orthorhombic LaYPtGe in Amm2, orthorhombic by optB88-vdW (remark: doubtful: it includes the strain energy of another functional's geometry) → ΔEf -1.05 eV/atom
monoclinic CsCu₂Cl₂I in P2₁/m, monoclinic by r2SCAN (remark: without LO-TO splitting) → highest phonon wavenumber at q = 0 (without LO–TO splitting) 234 cm-1
cubic ordered RuGa₀.₅Al₀.₅ in Fm-3m, cubic by SOGGA → lowest zone-center optical phonon frequency (negative if imaginary) 179.7 cm-1
BeMgSn2P4 in I-42m by SCAN → cell volume per atom 22.2 A^3/atom
cubic HfAgCuIn in F-43m, cubic by HISS+SOC → calculated band gap 0.00 eV
trigonal Ru₂Ni in P-3m1, trigonal, (0001) plane strained biaxially by +0.8% by MS2 → density of states within about 0.2 eV of the Fermi energy 1.383 states/eV per atom, mean magnitude of the group velocity on the Fermi surface 3.655 10⁵ m/s, strain energy per atom 3.187 meV per atom, mean in-plane stress σ∥ (positive = tensile) 5.116 GPa
orthorhombic TiAuZnSn in Pmmm, orthorhombic by PBEsol (remark: without LO-TO splitting) → highest phonon wavenumber at q = 0 (without LO–TO splitting) 254 cm-1
orthorhombic silicon disulfide (SiS₂) in Pna2₁, orthorhombic by r2SCAN → length of lattice vector a 5.886 angstrom, lattice parameter b 7.792 angstrom, lattice parameter c 5.797 angstrom, ρ_calc 2.304 g/cm³, average nearest-neighbour interatomic distance 2.129 angstrom [experimental value: SiS2 (orthorhombic, Ibam): density 2.02 g/cm³]
rhombohedral RbK₂Ag₃Sb₂ in R-3m, rhombohedral by rev-vdW-DF2 (remark: doubtful) → direction-averaged hole mass mh (harmonic mean) 0.551 m_e
tetragonal CaAlIn in I4/mmm, tetragonal by PBEsol → K0 45 GPa
hexagonal Ti₄AuC₂Sb in P-6m2, hexagonal by PBEsol → elastic stiffness constant C33 286.5 GPa, elastic stiffness constant C44 56.23 GPa, Hill-averaged Poisson ratio 0.325, isotropic aggregate VP 5.602 km s⁻¹, polycrystalline transverse sound velocity 2.854 km s⁻¹, elastic Debye temperature θD 394.9 K
monoclinic CdZn₂S₃ in Cc, monoclinic, at 2 GPa by Stillinger-Weber (force field) → cell volume per atom 20.8 A^3/atom
Pt3Rh in P-6m2, on the lattice of Pt3Au by PBEsol → density of states within about 0.2 eV of the Fermi energy 1.881 states/eV per atom, mean magnitude of the group velocity on the Fermi surface 2.999 10⁵ m/s, spin polarization ratio near the Fermi energy 1.60 %, maximum site-projected spin moment 0.322 μB, intraband plasma frequency ωp (isotropic average) 6.196 eV, Drude plasma frequency for light polarized in the basal plane 6.896 eV
monoclinic tungsten pentafluoride (WF₅) in C2/c, monoclinic, (001) plane strained biaxially by -1.2% by r2SCAN+rVV10 (remark: without LO-TO splitting) → highest phonon wavenumber at q = 0 (without LO–TO splitting) 731 cm-1 [experimental value: unstrained WF5 (C2/m): highest zone-centre phonon 751 cm⁻¹ (powder, 295 K, ATR infrared spectroscopy)]
CoPd5 in P-62m, +0.75% biaxial strain in the (10-10) plane by MEAM (force field) (remark: without LO-TO splitting) → highest phonon wavenumber at q = 0 (without LO–TO splitting) 233 cm-1
Mg3Cu3S4Te2 in P3m1 by r2SCAN (remark: without LO-TO splitting) → highest phonon wavenumber at q = 0 (without LO–TO splitting) 398 cm-1
orthorhombic Cd₂ZnTe₃ in Imm2, orthorhombic by r2SCAN → lowest zone-center optical phonon frequency (negative if imaginary) 37.37 cm-1, directionally averaged lattice thermal conductivity κL at 300 K 5.236 W m⁻¹ K⁻¹, average κL at 300 K (isotopically pure) 5.332 W m⁻¹ K⁻¹
cubic K₂NaIrH₆ in Fm-3m, cubic by PBEsol → K0 32 GPa
monoclinic RbNaMgO₂ in C2/c, monoclinic by LDA → cell volume per atom 15.2 A^3/atom
MgZnO2 in P4/mmm, +1% uniaxial strain along [110] by r2SCANh → calculated minimum direct energy gap 4.497 eV [experimental value: MgZnO2 (alloy, P63mc): band gap 4.5 eV (film)]
trigonal MgCd₂Zn₃S₆ in P3m1, trigonal by PBEsol+D3(BJ) → direction-averaged hole mass mh (harmonic mean) 0.535 m_e
tetragonal ordered In₀.₅Al₀.₅Te in I4/mcm, tetragonal by PBEsol → shear modulus (VRH average) 18.75 GPa, Young's modulus E in the Hill approximation 46.30 GPa, Hill-averaged Poisson ratio 0.235, isotropic aggregate VP 3.081 km s⁻¹, polycrystalline transverse sound velocity 1.813 km s⁻¹, elastic Debye temperature θD 195.0 K
trigonal Hf₂TiGeC₄ in P3m1, trigonal by B3LYP → calculated band gap 2.23 eV
tetragonal ordered BeSe₀.₂₅Te₀.₇₅ in P-4m2, tetragonal by LDA (remark: without LO-TO splitting) → highest phonon wavenumber at q = 0 (without LO–TO splitting) 568 cm-1
monoclinic TiTa₂Nb₂ in C2/m, monoclinic by PBEsol → elastic Debye temperature θD 263.2 K
monoclinic SnGe₃Se₂STe in Pm, monoclinic by LDA (remark: doubtful: it includes the strain energy of another functional's geometry) → ΔEf -0.20 eV/atom
cubic Fe₅Al₃ in Im-3m, cubic by HSE06 (remark: without LO-TO splitting) → highest phonon wavenumber at q = 0 (without LO–TO splitting) 352 cm-1
Ti2WNi in P4/mmm by rVV10 → cell volume per atom 15.1 A^3/atom
monoclinic In₄N₂PSb in Cm, monoclinic by r2SCAN → density of states within about 0.2 eV of the Fermi energy 0.159 states/eV per atom
PbCd3S4 in Cm by HSE06 → cell volume per atom 26.5 A^3/atom
hexagonal Ti₄GaGe in P-6m2, hexagonal by PET-MAD-S 1.6 (machine-learned potential) → shear modulus (VRH average) 62.95 GPa, Young's modulus E in the Hill approximation 161.8 GPa, elastic stiffness constant C11 224.3 GPa, elastic stiffness constant C12 109.7 GPa, elastic stiffness constant C13 59.22 GPa, elastic stiffness constant C33 229.8 GPa
BaSrS2O6 in R-3 by HSE06 → lowest zone-center optical phonon frequency (negative if imaginary) 48.55 cm-1